Simulation summary

Tl2BiInS4 (space group C2/m, #12) / r2SCAN / mean atomic volume 25.9 Å³ per atom
Na12Mg8GeTe12 (space group Im-3) / r2SCAN / mean atomic volume 29.6 Å³ per atom
SiC (space group P-3m1) / r2SCAN / mean atomic volume 10.6 Å³ per atom; vs observed: SiC (R3m): volume 10.33 Å³/atom (diffraction)
thallium(I) oxide (space group R-3m, #166) / r2SCAN / mean atomic volume 23.9 Å³ per atom; vs observed: volume 22.51 Å³/atom (diffraction)